| Compound | Symmetry | Case | Theory | Remark | Result | experiment |
|---|---|---|---|---|---|---|
| ordered Ta0.5Nb0.5Se4 | P422 | (100) face, thickness t = 12.0 Å | DFT (LDA) | doubtful: it includes the strain energy of another functional's geometry | surface energy 0.3 J/m2 | - |
| ordered ZnS0.6Te0.4 | C2 | (100) face, thickness t = 8.9 Å | DFT (PBEsol) | - | electron affinity 4.1 eV | - |
| ThB6 | Pm-3m | - | LAK | doubtful: the k-mesh, or the interpolation on it, may be too coarse | density of states within about 0.4 eV of the Fermi level 0.245 states/eV per atom | - |
| calcite-type ScBO3 | - | N dopant on an O site, 16.7% N-doped | DFT (r2SCAN) | - | calculated widest gap near the Fermi level 1.976 eV; calculated gap between filled and empty levels 1.371 eV | - |
| Zr3WTiC5 | R3m | - | DFT (r2SCAN) | - | density of states within about 0.4 eV of the Fermi level 0.223 states/eV per atom | - |
| CoMnP | Pnma | - | DFT (PBEsol) | - | density of states within about 0.4 eV of the Fermi level 0.540 states/eV per atom; spin polarisation near the Fermi level -15.52 %; largest spin moment on one atom 2.579 μB | - |
| WTi3CN | Imm2 | neutral C interstitial, relative to the pure elements, supercell of 30 atoms | DFT (LDA) | doubtful: it includes the strain energy of another functional's geometry | formation energy -1.9 eV | - |
| CaF2-type CoSi2 | - | (111) face, thickness t = 15.3 Å | DFT (PBE) | - | work function 5.0 eV | CoSi2 (Fm-3m): work function = 4.62 eV (polycrystal) |
| NbS2 | P6_3/mmc | nanosheet, 3 monolayers | PBE+D3(BJ) | - | cleavage energy 0.6 J/m2 | - |
| MgZn5O6 | P31m | (10-10) surface, 4.9 Å film | PBE+D3 | - | ionization energy 6.2 eV | - |
| Zn2PI | R3m | - | PBE+D3(BJ) | - | formation energy -0.3 eV/atom | - |
| Ni2P | P-62m | - | MACE-MPA-0 (machine-learned potential) | - | volume 11 Å³/atom | volume = 11.17 Å³/atom (diffraction) |
| Ga2AlP2As | Imm2 | - | DFT (PBEsol) | - | longitudinal speed of sound in a polycrystal 5.997 km/s; transverse speed of sound in a polycrystal 3.448 km/s; elastic Debye temperature 413.1 K | - |
| ordered Cd0.25Mg0.75Se0.5Te0.5 | Cmm2 | - | DFT (PBE) | - | mean electron effective mass 0.16 m_e | - |
| CoMo2 | I4/mcm | (101) face, thickness t = 7.4 Å | DFT (PBE) | - | density of states within about 0.2 eV of the Fermi level 1.222 states/eV per atom | - |
| Pt6Li6Zn2SnGe | Fmm2 | - | DFT (LDA) | - | density of states within about 0.4 eV of the Fermi level 0.394 states/eV per atom; energy of mixing from Pt3Li3ZnSn and Pt3Li3ZnGe in the Pmm2 structure -0.112 meV/atom | - |
| Sc2O3 | - | thin film exposing the (0001) face, thickness ≈ 7 Å, S substituted for the outermost O | rSCAN | - | density of states within about 0.2 eV of the Fermi level 0.129 states/eV per atom | - |
| α-Ge3N4 | - | neutral vacant Ge site (site 2 of 2), supercell size: 28 atoms, chemical potential limit: N-rich | WC | doubtful: it includes the strain energy of another functional's geometry | formation energy 9.3 eV | - |
| WSTe | R3m | nanosheet, 2 monolayers | PBE+D3(BJ) | doubtful | electron affinity 5.6 eV | - |
| SnSiGe2 | R3m | B substituting for Si, 25% B | DFT (PBE) | - | density of states within about 0.4 eV of the Fermi level 0.150 states/eV per atom | - |
| FeI2 | P-3m1 | Ag substituting for Fe, 25% Ag | rev-vdW-DF2 | - | lattice constant a 4.041 Å; lattice constant c 6.657 Å; mean distance from the doped site to its 6 nearest neighbours 2.930 Å; change in volume per atom 3.157 % | - |
| EuGe2-type CaSi2 | P-3m1 | (11-20) face, thickness t = 7.8 Å | DFT (PBEsol) | doubtful: it includes the strain energy of another functional's geometry | surface energy 1.0 J/m2 | - |
| B3 AlP | - | (110) face, thickness t = 5.8 Å | HSE06@PBE | - | ionization energy 6.1 eV | - |
| Janus PtSSe | P3m1 | sheet, 1 layer | DFT (r2SCAN) | doubtful: it includes the strain energy of another functional's geometry | formation energy -0.4 eV/atom | - |
| Zr5Al2C3 | C2/m | P substituting for C (site 2 of 2), 1 in 9 | DFT (PBEsol) | - | substitution energy -0.1 eV | - |
| AgAl3 | P4/mmm | neutral C interstitial, under -1% of biaxial strain in the (001) plane, 32-atom cell | TPSS | - | density of states within about 0.4 eV of the Fermi level 0.306 states/eV per atom | - |
| Pb7S6Se | C2/m | (100) surface, 8.6 Å film | HSE06@PBE | - | calculated smallest direct gap 1.179 eV | - |
| ordered Zn0.75Cd0.25Te | P-43m | - | DFT (PBEsol) | - | formation energy -0.4 eV/atom | - |
| ordered Mg2Sn0.5Si0.5O4 | F-43m | - | DFT (PBEsol) | - | bulk modulus 160 GPa | - |
| LaY3O4I4 | I4mm | - | PBE+D3(BJ) | - | mean electronic relative permittivity 4.948; long-wavelength refractive index (mean over directions) 2.224; birefringence (extraordinary less ordinary index) -0.172 | - |
| monoclinic LaTaO4 | P21/c | - | DFT (PBEsol) | - | formation energy -3.3 eV/atom | - |
| AuPd | R-3m | (10-10) face, thickness t = 6.5 Å | SevenNet-0 (machine-learned potential) | - | surface energy 1.1 J/m2 | - |